Calculated properties

crystal	symmetry	case	functional	remark	result	experimental value
KScSeTe	R3m	-	hybrid DFT (HSE06)	-	ρ 4.125 g/cm3; average nearest-neighbor distance ⟨d_NN⟩ 2.942 angstrom; cell parameter a 4.136 angstrom; lattice constant c 23.69 angstrom; average distance from the Sc site to its 6 nearest neighbors 2.849 angstrom	-
TeO2F2	P4/mmm	-	r2SCAN+D3(BJ)	-	median optical transition energy 10.92 eV	-
BaSi2	P4332	+1.5% biaxial strain in the (001) plane	DFT (r2SCAN)	doubtful: the gap is so narrow that the bands may be crossed or inverted	calculated smallest direct gap 0.172 eV	BaSi2 (Pnma): smallest direct gap 1.39 eV (film, 500 nm, 295 K, direct absorption edge from photocurrent spectrum)
Ce1 F1 N1	R-3m	-	DFT (r2SCAN)	-	K_0 136 GPa	-